{"formula": "V2AlC MAX phase", "sg": "P63/mmc", "case": "+2.25% biaxial strain in the (10-10) plane", "xc": "DFT-r2SCAN", "average volume per atom [Å³ per atom]": 12}
{"formula": "CsAlTe₂", "sg": "Immm, orthorhombic", "case": "8 GPa", "xc": "DFT-r2SCAN", "average volume per atom [Å³ per atom]": 31}
{"formula": "C₈H₁₂O₄", "sg": "P-1, triclinic", "xc": "r2SCAN+D3(BJ)-ATM", "remark": "doubtful", "reciprocal of the direction-averaged inverse hole effective mass [mₑ]": 2.495}
{"formula": "MgZrF₆", "sg": "P4/mmm, tetragonal", "case": "+0.8% (001) biaxial strain", "xc": "PBE0", "average volume per atom [Å³ per atom]": 17}
{"formula": "KBiSSe", "sg": "Cm, monoclinic", "xc": "DFT-HSE06", "formation energy per atom [eV atom⁻¹]": -0.8}
{"formula": "ScHfPb", "sg": "P4/nmm", "xc": "DFT-r2SCAN", "density [g/cm^3]": 9.964, "average nearest-neighbor distance [Å]": 3.022, "a-axis lattice constant [Å]": 4.258, "lattice constant c [Å]": 7.915, "⟨d⟩ from the Pb site to its 9 NNs [Å]": 3.070}
{"formula": "CdZn₅SSe₅", "sg": "P3m1, trigonal", "case": "uniaxial [11-20] strain of -2.4%, laterally clamped", "xc": "DFT-r2SCAN", "reciprocal of the direction-averaged inverse hole effective mass [mₑ]": 0.370, "strain energy per atom [meV per atom]": 4.589, "uniaxial stress (tension positive) [GPa]": -2.511}
{"formula": "Nb₂W₃", "sg": "R-3m, rhombohedral", "xc": "DFT-HSE06", "remark": "doubtful: it includes the strain energy of another functional's geometry", "formation energy per atom [eV atom⁻¹]": -0.1}
{"formula": "In₄Se₃", "sg": "R-3m, rhombohedral", "xc": "PET-OMAD-S (machine-learned potential)", "minimum optical phonon frequency ω_min at the Γ point (imaginary modes negative) [1/cm]": 35.28}
{"formula": "C₁₂H₁₄N₄O₆Zn", "sg": "P-1, triclinic", "case": "0.5 GPa", "xc": "r2SCAN+D3(BJ)", "CBM effective mass [mₑ]": 1.68}
{"formula": "CaFeOTe", "sg": "Cmcm, orthorhombic", "xc": "MACE-MPA-0 (machine-learned potential)", "average volume per atom [Å³ per atom]": 21}
{"formula": "Al₆S₂OSe₆", "sg": "Imm2, orthorhombic", "xc": "DFT (LDA)", "remark": "doubtful: it includes the strain energy of another functional's geometry", "formation energy per atom [eV atom⁻¹]": -1.1}
{"formula": "Ti₃Si₅Ge", "sg": "C2, monoclinic", "case": "uniaxial strain ∥ [100]: -2.25%", "xc": "GAM", "density of states N(E) averaged over approximately E_F ± 0.2 eV [states/eV per atom]": 0.401}
{"formula": "Sn₂SeTe", "case": "two-dimensional structure, strained -1.2% along both in-plane axes", "xc": "GW (G₀W₀@r2SCAN)", "calculated minimum vertical band gap [eV]": 0.809}
{"formula": "PbSnTe₂", "sg": "Amm2, orthorhombic", "xc": "r2SCAN+rVV10", "average volume per atom [Å³ per atom]": 33}
{"formula": "Pd₇Sn₃", "sg": "C2/m, monoclinic", "case": "+3% (001) biaxial strain", "xc": "HSE03", "calculated band-gap energy [eV]": 0.0}
{"formula": "SrRhO₃", "sg": "P6₃/mmc, hexagonal", "xc": "DFT-PBEsol", "formation energy per atom [eV atom⁻¹]": -1.7}
{"formula": "C₂₈H₃₀O₂S₂", "sg": "P-1, triclinic", "measured": "a = 5.118, b = 7.873, c = 15.815 Å (single crystal, 293 K, single-crystal X-ray diffraction, on the paper's own axes)", "xc": "HSE06+D3", "a-axis lattice constant [Å]": 4.999, "length of lattice vector b [Å]": 7.998, "lattice constant c [Å]": 15.20, "density [g/cm^3]": 1.305, "average nearest-neighbor distance [Å]": 1.166, "shortest O–neighbor distance in the first coordination shell [Å]": 1.216}
{"formula": "Pt₃Ni₄", "sg": "Immm, orthorhombic", "case": "ferromagnetic configuration", "xc": "MS-B86bl", "magnetic moment [μ_B/atom]": 0.6}
{"formula": "SrCa₃Cu₄", "sg": "P3m1, trigonal", "case": "uniaxial strain ∥ [1-100]: +2%", "xc": "HSEsol", "calculated band-gap energy [eV]": 0.0}
{"formula": "CoAl₂", "sg": "Fm-3m, cubic", "xc": "SCAN+rVV10", "average volume per atom [Å³ per atom]": 14}
{"formula": "Cd₂WNbN₄", "sg": "P-6m2, hexagonal", "case": "2.5 GPa", "xc": "DFT-r2SCAN", "calculated band-gap energy [eV]": 0.0}
{"formula": "Al₃ScO₆", "sg": "R-3, rhombohedral", "xc": "TASK", "remark": "doubtful", "CBM effective mass [mₑ]": 2.32}
{"formula": "CuBi₂S₃F", "sg": "P2₁/m, monoclinic", "xc": "DFT-PBEsol", "density [g/cm^3]": 7.234, "average nearest-neighbor distance [Å]": 2.446, "a-axis lattice constant [Å]": 7.329, "length of lattice vector b [Å]": 3.891, "lattice constant c [Å]": 10.03, "lattice angle β of the conventional cell [degrees]": 106.7}
{"formula": "HfZrPtSe₆", "sg": "Cm, monoclinic", "xc": "r2SCAN+rVV10", "a-axis lattice constant [Å]": 14.15, "length of lattice vector b [Å]": 3.745, "lattice constant c [Å]": 8.571, "density [g/cm^3]": 7.175, "average nearest-neighbor distance [Å]": 2.579, "lattice angle β of the conventional cell [degrees]": 107.0}
{"formula": "Ca₂Fe₂N₃", "sg": "C2/m, monoclinic", "case": "uniaxial strain ∥ [010]: -0.8%", "xc": "DFT-r2SCAN", "longest N–neighbour distance in the first coordination sphere [Å]": 1.935, "⟨ε_⊥⟩ [%]": 0.229}
{"formula": "SnGeBi₄Se₈", "case": "two-dimensional structure, strained +1% along both in-plane axes", "xc": "r2SCAN+rVV10", "remark": "doubtful", "ionization energy [eV]": 5.8}
{"formula": "ScCo2", "sg": "Fd-3m", "case": "on the lattice of UCo2", "measured": "unstrained ScCo2 (MgCu2 type, Fd-3m): band gap 0 eV (a metal, no gap)", "xc": "DFT-HSE06", "calculated band-gap energy [eV]": 0.0}
{"formula": "antifluorite Mg₂C", "xc": "SCAN+rVV10", "average volume per atom [Å³ per atom]": 13}
{"formula": "InGa₃P₃As", "sg": "R3m, rhombohedral", "xc": "DFT-PBEsol", "reciprocal of the direction-averaged inverse hole effective mass [mₑ]": 0.152}
{"formula": "Ir₂PbB₂", "sg": "I4/mmm, tetragonal", "xc": "DFT-PBEsol", "average volume per atom [Å³ per atom]": 14}
{"formula": "BeMg₂Zn₂SeTe₄", "sg": "Cm, monoclinic", "xc": "DFT-HSE06", "calculated minimum vertical band gap [eV]": 2.274}